Computed values

- Lu8Si5C (space group I-4): optB88-vdW (remark: doubtful: it includes the strain energy of another functional's geometry) energy of formation -0.61 eV per atom
- scandium indium nitride ScInN2 (space group No. 51): SCAN+rVV10 energy of formation -1.05 eV per atom
- magnesium cadmium zinc oxide Mg2CdZn2O5 (space group No. 119): MACE-MPA-0 (machine-learned potential) energy of formation -1.95 eV per atom
- HgZn4Te5 (space group R3m): HSE06 hybrid DFT energy of formation -0.54 eV per atom
- beryllium silver tin sulfide BeAg2SnS4 (space group No. 121): HSE06 hybrid DFT (remark: doubtful: it includes the strain energy of another functional's geometry) energy of formation -0.49 eV per atom
- intermetallic Au2CuAl (space group No. 65): DFT (PBEsol) (remark: doubtful: it relaxed to a cell whose proportions differ from the given one's by over 8%) energy of formation -0.27 eV per atom
- InGaAl2Sb4 (space group P-4m2): DFT (PBEsol) energy of formation -0.09 eV per atom
- HfZr2S4Se2 (space group No. 164): r2SCAN meta-GGA (remark: doubtful: it includes the strain energy of another functional's geometry) energy of formation -1.73 eV per atom
- intermetallic RuPdCuGa (space group No. 47): PET-OMAD-S (machine-learned potential) energy of formation -0.20 eV per atom
- RbBTiO4 (space group No. 216): DFT (PBEsol) energy of formation -2.72 eV per atom
- intermetallic VRuCo2 (space group No. 123): DFT (PBEsol) energy of formation -0.17 eV per atom
- intermetallic MgIrZn (space group No. 107): DFT-LDA energy of formation -0.29 eV per atom
- BaNiZn (space group P-6m2): r2SCAN meta-GGA energy of formation -0.06 eV per atom
- intermetallic Zr2Co (space group No. 140): r2SCAN meta-GGA energy of formation -0.18 eV per atom [observed: formation enthalpy = -79.19 kJ/mol (298 K, direct synthesis calorimetry)]
- tungsten aluminum carbide W8AlC3 (space group No. 89): HSE06 hybrid DFT energy of formation 0.44 eV per atom
- BaAlP2O8 (space group No. 164): DFT-LDA energy of formation -2.92 eV per atom
- sodium magnesium titanium telluride Na2MgTiTe4 (space group No. 10): PET-OMAD-S (machine-learned potential) energy of formation -0.79 eV per atom
- ZrMo2O8 (space group C2/m): r2SCAN meta-GGA (remark: doubtful: it includes the strain energy of another functional's geometry) energy of formation -2.53 eV per atom
- NbAu2Ag (space group P4/mmm): r2SCAN meta-GGA energy of formation -0.12 eV per atom
- intermetallic Zr3Rh2NiGa3 (space group No. 189): PET-OMat-S (machine-learned potential) energy of formation -0.77 eV per atom
- intermetallic CoPd5 (space group No. 189): HSE06 hybrid DFT energy of formation -0.14 eV per atom
- iron gallium germanide Fe2GaGe (space group No. 225): DFT (PBEsol) energy of formation -0.14 eV per atom
- magnesium lead tin selenide MgPb2Sn2Se5 (space group No. 44): r²SCAN+rVV10+SOC energy of formation -0.66 eV per atom
- InGa2Al3As6 (space group P3m1): DFT (PBEsol) energy of formation -0.33 eV per atom